Relaxed structures from a DFT study of AlN (P63mc) with O on 2.78% of the N sites (1.3×10²¹ cm⁻³); periodic array of neutral dopants, at the undoped r2SCAN lattice

They can include metastable forms, forms that only their symmetry keeps from distorting, and reference structures, such as a clean host or a free molecule. Many lattices were held, and may come from another functional.

A doped cell (36 Al, 35 N and 1 O atoms), relaxed in r2SCAN on the undoped crystal's lattice:
72
Lattice="4.6606 -8.0724 0 -9.3212 0 0 0 0 -9.9581" pbc="T T T"
Al 0.001 -3.587 -9.951
Al -4.66 -0.896 -9.954
O -4.661 -6.278 -8.092
N -1.559 -6.278 -8.056
N 1.56 -6.278 -8.056
N -6.211 -3.592 -8.056
N -3.109 -3.593 -8.056
N 0 -3.587 -8.051
N -7.77 -0.892 -8.056
N -4.66 -0.896 -8.053
N -1.549 -0.892 -8.057
Al 0.001 -7.175 -7.465
Al -1.553 -4.484 -7.457
Al 1.554 -4.484 -7.458
Al -6.213 -1.793 -7.465
Al -3.107 -1.793 -7.465
Al 0.001 -1.793 -7.458
Al -3.072 -7.195 -7.445
Al 3.074 -7.195 -7.445
Al -4.66 -4.445 -7.445
N -3.108 -7.174 -5.561
N 0.001 -7.175 -5.569
N 3.11 -7.174 -5.562
N -4.66 -4.486 -5.562
N -1.553 -4.484 -5.561
N 1.554 -4.484 -5.562
N -6.214 -1.794 -5.568
N -3.106 -1.794 -5.569
N 0.001 -1.794 -5.562
Al -4.659 -6.278 -4.968
Al -1.547 -6.276 -4.969
Al 1.549 -6.276 -4.969
Al -6.218 -3.584 -4.969
Al -3.102 -3.584 -4.969
Al 0.001 -3.587 -4.971
Al -7.766 -0.903 -4.969
Al -4.66 -0.897 -4.972
Al -1.554 -0.903 -4.97
N -4.66 -6.278 -3.068
N -1.55 -6.276 -3.073
N 1.552 -6.276 -3.073
N -6.217 -3.586 -3.073
N -3.103 -3.587 -3.072
N 0.001 -3.588 -3.074
N -7.767 -0.9 -3.073
N -4.66 -0.897 -3.074
N -1.552 -0.9 -3.073
Al -3.098 -7.18 -2.495
Al 0.001 -7.177 -2.483
Al 3.1 -7.18 -2.496
Al -4.66 -4.475 -2.495
Al -1.55 -4.483 -2.483
Al 1.551 -4.483 -2.483
Al -6.211 -1.793 -2.483
Al -3.108 -1.793 -2.483
Al 0.001 -1.797 -2.484
N -3.104 -7.176 -0.587
N 0.001 -7.176 -0.582
N 3.106 -7.176 -0.588
N -4.66 -4.483 -0.587
N -1.552 -4.484 -0.583
N 1.553 -4.484 -0.583
N -6.213 -1.793 -0.582
N -3.107 -1.794 -0.582
N 0.001 -1.795 -0.584
Al -4.66 -6.278 -0.078
Al -1.55 -6.275 0.001
Al 1.552 -6.275 0
Al -6.217 -3.587 0.001
Al -3.102 -3.587 0.001
Al -7.768 -0.9 0.001
Al -1.551 -0.9 0
